We ran DFT (r2SCAN) on BaRu2Sb2 (space group #139) (without spin polarization) and found that its volume is 24.6 Å³ per atom.

We ran DFT (r2SCAN) on GdIrSn (space group #189) and found that its volume is 21.4 Å³ per atom.

When MgPt3O6 (space group Cmmm) is calculated with DFT (r2SCAN), the volume is 11.2 Å³ per atom.

When YSBr (space group Pmmn) is calculated with rev-vdW-DF2, the volume is 29.2 Å³ per atom.

We ran DFT (r2SCAN) on La2Rh2Ga (space group #127) and found that its volume is 22.1 Å³ per atom.

When diaspore (AlO(OH)) is calculated with r²SCAN+rVV10, the volume is 7.3 Å³ per atom. In the lab, it shows a volume of 7.38 Å³/atom (diffraction).

We ran r²SCAN+rVV10 on Pt3B (space group Cmcm) (no spin) and found that its volume is 13.5 Å³ per atom.

When YCu2TlP2 (space group P-3m1) is calculated with BEEF-vdW, the volume is 20.4 Å³ per atom.

When Ti3SnB (space group #221) is calculated with r²SCAN+rVV10, the volume is 15.8 Å³ per atom.

When BaAc2Pd2Pt (space group Cmcm) is calculated with r²SCAN+rVV10, the volume is 28.3 Å³ per atom.

We ran r²SCAN+D4 on 1T-TiTe2 (space group P-3m1) and found that its volume is 27.7 Å³ per atom. In the lab, it shows a volume of 26.76 Å³/atom (diffraction).

When NdAg2Si2 (space group #139) is calculated with DFT (r2SCAN), the volume is 19.1 Å³ per atom. When it is measured, the volume is 18.97 Å³/atom (diffraction).